In the lab, OsAs2 (Pnnm) shows a volume of 16.82 Å³/atom (diffraction). According to r2SCAN, marcasite-type OsAs₂ has a mean atomic volume of 17 Å³ per atom.
In the lab, TiO2 (I41/amd) shows a highest zone-centre phonon of 639 cm⁻¹ (anatase, powder, Raman). At the MS2 level, anatase titanium dioxide (remark: without LO-TO splitting) shows a highest Γ-point phonon frequency of 633 cm-1.
Experimentally, YbPO4 (I41/amd) has a highest zone-centre phonon of 1065 cm⁻¹ (295 K, micro-Raman). At the r2SCAN+D4 level, YbPO4 [I41/amd] (remark: without LO-TO splitting) shows a highest Γ-point phonon frequency of 1069 cm-1.
According to RPBE, indium monotelluride-II has an ωTO(Γ) of 68.1 cm-1.
When InSb (F-43m) is measured, the electronic permittivity is 15.7 (optical dielectric constant). According to HSE06+D3, zincblende indium antimonide has an electronic part of the relative permittivity (εel) of 13.1.
Measurements on Pb5S2I6 (C2/m) find a band gap of 1.73 eV (diffuse reflectance). According to AM05, Pb₅S₂I₆ [C2/m] has a calculated Eg of 1.8 eV.
According to revTPSS, hexagonal Laves phase zirconium dialuminide has a mean atomic volume of 17 Å³ per atom.
In experiments on Na3Sb (P63/mmc), the band gap is 1.1 eV (hexagonal, Na3As type, n-type). According to HSE06, corrected for spin-orbit coupling, Na3As-type sodium antimonide has a calculated lowest direct bandgap of 0.80 eV.
According to HSE06, alpha-quartz-type GaAsO4 [P3121] has a calculated Eg of 5.4 eV.
According to vdW-DF3-opt2, covellite copper(II) sulfide (remark: the same as without the splitting, since it is a metal in vdW-DF3-opt2) has a highest zone-centre mode frequency (LO/TO splitting included) of 431 cm-1.
According to PBE, zinc tungstate (ZnWO₄) [P2/c] has a vL of 4.90 km/s, a transverse sound velocity of 2.29 km/s and a θD of 334 K.
When Ge (Fd-3m) is measured, the volume is 22.64 Å³/atom (298 K, diffraction). According to r2SCAN0, diamond-cubic germanium has a mean atomic volume of 22 Å³ per atom.
At the PBE0 level, brucite magnesium hydroxide [P-3m1] (remark: the highest polar mode's) shows an ωTO(Γ) of 3903 cm-1.
Experimentally, AgBr (Fm-3m) has a zone-centre LO phonon of 17.3 meV. According to HSE06+D3, rocksalt silver bromide has a highest zone-centre mode frequency (LO/TO splitting included) of 136 cm-1 and an ωLO(q → 0) of 136 cm-1.
Measurements on NdTe2 (P4/nmm) find a = 4.377, c = 9.06 Å (Cu2Sb type). At the r2SCAN-L level, neodymium ditelluride (NdTe₂) [P4/nmm] shows a cell parameter a of 4.520 Å and a length of lattice vector c of 9.137 Å.
In the lab, RuSb2 (Pnnm) shows a formation enthalpy of -50.39 kJ/mol (powder, high-temperature direct synthesis calorimetry). According to r2SCAN, marcasite-type RuSb2 [Pnnm] has a formation energy per atom of -0.3 eV per atom.
At the r2SCAN0 level, Ba2EuSbO6 [Fm-3m] shows a m_spin(Eu) of 5.88 Bohr magnetons.
When MgCr2O4 (Cmcm) is measured, a = 2.851, b = 9.489, c = 9.679 Å (powder, X-ray diffraction, on the paper's own axes). According to r2SCAN, CaTi2O4-type magnesium chromite has a cell parameter a of 2.841 Å and a length of lattice vector c of 9.669 Å.
As measured, CsI (Pm-3m) has a zone-centre TO phonon of 62 cm⁻¹ (infrared reflectivity oscillator fit). According to vdW-DF2, CsCl-type cesium iodide has an ωTO(Γ) of 56.9 cm-1.
At the G0W0@r2SCAN level, orthorhombic zinc silicon nitride (with r2SCAN cell and atomic positions) shows a calculated Eg of 5.2 eV.
At the TASK level, tetragonal CsAuCl₃ perovskite [I4/mmm] (geometry: r2SCAN-rVV10) shows a calculated lowest direct bandgap of 0.66 eV.
When PbF2 (Fm-3m) is measured, the static permittivity is 29 (fluorite, single crystal, 298 K). At the r2SCAN0 level, β-lead fluoride shows a low-frequency dielectric constant of 35.
At the PBE+D3 level, chalcopyrite CuGaS2 [I-42d] shows a second-order elastic constant C33 of 115 GPa, a second-order elastic constant C44 of 50.7 GPa and a second-order elastic constant C66 of 51.4 GPa.
As measured, GeS2 (Fdd2) has a volume of 24.82 Å³/atom (diffraction). At the HSE06 level, orthorhombic germanium disulfide [Fdd2] (remark: it relaxed far from the starting structure) shows a mean atomic volume of 29 Å³ per atom.